DFT results

## AlO8ScTa2 (No. 3)
WC results
theoretical min. direct gap: 3.791 eV

## wolframite-type InNbO4, biaxial ε∥ = +2%, (001) plane
PBEsol results
theoretical min. direct gap: 3.251 eV

## BiGa2Mg5 (No. 139), under biaxial strain of +1.6% in the (001) plane, other dimensions fixed
HSE06 results
density of states N(E) averaged over approximately EF ± 0.2 eV: 0.403 states/eV per atom

## PN2Cl5 (P1), at 1.5 GPa
r2SCAN+D3(BJ) results
volume: 22.2 Å³ per atom

## C18H16N2O4 (No. 2)
HSE06+D3 results
theoretical VBM–CBM gap: 3.52 eV

## MnZn12 (No. 204)
PBEsol+SOC results
density of states N(E) averaged over approximately EF ± 0.4 eV: 0.418 states/eV per atom
largest local spin magnetic moment μ_spin: 2.772 μ_B
largest magnitude of the atomic orbital moment μL: 0.014 μ_B

## GaIn6N7 (No. 146)
PBEsol results
remark: doubtful: it includes the strain energy of another functional's geometry
formation energy: -0.23 eV/atom

## C18H4Cl4P4S4 (No. 2)
r2SCAN+D3(BJ) results
crystal density: 1.978 g/cm³
mean NN distance: 1.441 Å
unit-cell parameter a: 6.925 Å
b: 8.552 Å
unit-cell edge length c: 9.704 Å
P-site bond length averaged over the 2 nearest neighbours: 1.816 Å

## Hf3MnPd12 (No. 123), +4.5% shear, axes [001] and [110]
rMS-RPBEl results
density of states N(E) averaged over approximately EF ± 0.4 eV: 0.397 states/eV per atom
spin polarization near the Fermi level: 7.10 %
largest local spin magnetic moment μ_spin: 4.170 μ_B

## Po (No. 166)
PBEsol results
unit-cell parameter a: 4.759 Å
unit-cell edge length c: 5.471 Å
crystal density: 9.704 g/cm³
mean NN distance: 3.298 Å
lab value: a = 5.09, c = 4.93 Å (R-3m, above 348 K, hexagonal axes), density = 9.4 g/cm³ (β, hexagonal, 293 K)

## Cu2S4SnZn (No. 42)
mBEEF results
theoretical min. direct gap: 0.399 eV

## F6GaKNi (No. 149), 120° spin spiral
HSE06 results
largest local spin magnetic moment μ_spin: 1.788 μ_B

## GaTiZn (No. 194)
PBEsol results
formation energy: -0.38 eV/atom

## In4NSb3 (No. 25)
r²SCAN results
reflectance at 589 nm: 34.53 %
index of refraction at 589 nm: 3.599
extinction coefficient κ (λ = 589 nm): 0.917
index of refraction at 193 nm: 0.966
extinction coefficient κ (λ = 193 nm): 2.156

## Pd8Li (I4/mmm)
MACE-MPA-0 (machine-learned potential) results
lowest zone-center optical phonon frequency (negative if imaginary): 91.06 cm-1

## PdCo6 (C2/m)
PET-OMat-S (machine-learned potential) results
lowest zone-center optical phonon frequency (negative if imaginary): 108.5 cm-1

## Ag4MgSn2Sr (No. 166)
OFR2 results
remark: doubtful: it includes the strain energy of another functional's geometry
formation energy: -0.20 eV/atom

## F3H6O3V (No. 160), pressure: 6 GPa
r2SCANh results
largest local spin magnetic moment μ_spin: 1.865 μ_B

## O2Ti (No. 152)
AM05+U results
electron effective mass: 1.33 m₀
lab value: O2Ti (anatase, I41/amd): electron mass = 1 m_e (smallest effective mass, slightly oxygen-deficient)

## Nb4Ru4CN3 (P-1)
rMS-RPBEl results
remark: doubtful: it includes the strain energy of another functional's geometry
ΔE relative to the I4mm configuration: -6.569 meV atom⁻¹

## C10H2I2O2S2 (No. 14), pressure: 1.5 GPa
HSE06+D3(BJ) results
theoretical VBM–CBM gap: 1.40 eV

## RuCo2CuNiAl5 (Amm2)
MACE-MPA-0 (machine-learned potential) results
B0: 174 GPa

## O4WY (No. 65)
LDA results
density of states N(E) averaged over approximately EF ± 0.2 eV: 0.422 states/eV per atom

## Ga2O6SnZn (No. 146), uniaxial strain ε = +1% along [11-20]
DSH results
theoretical min. direct gap: 4.790 eV

## Cr3Ge (No. 225)
r2SCAN-L results
total magnetic moment per atom: 0.50 Bohr magnetons per atom

## As5B2In3 (No. 44)
PBEsol results
volume: 21.4 Å³ per atom

## Hg3Se4Te2Zn3 (No. 8)
vdW-DF-C09 results
remark: doubtful: it includes the strain energy of another functional's geometry
formation energy: -0.30 eV/atom

## HgK2Se2 (No. 12)
optPBE-vdW results
volume: 37.6 Å³ per atom

## MgS (P63mc)
PET-OMat-S (machine-learned potential) results
volume: 23.1 Å³ per atom
lab value: MgS (Fm-3m): volume = 17.61 Å³/atom (diffraction)

## As3BiGa4 (No. 215), +4.5% shear, axes [001] and [110]
PBEsol results
remark: doubtful: the k-mesh, or the interpolation on it, may be too coarse
distance from bismuth to the closest atom in its first coordination shell: 2.629 Å
longest Bi bond length in the first coordination shell: 2.668 Å

## BaSiZn2 (No. 194)
HSE06 results
remark: doubtful: it includes the strain energy of another functional's geometry
formation energy: -0.15 eV/atom

## ordered Mg0.125Cd0.875S0.5Se0.5 (No. 156)
PET-OMat-S (machine-learned potential) results
B0: 49 GPa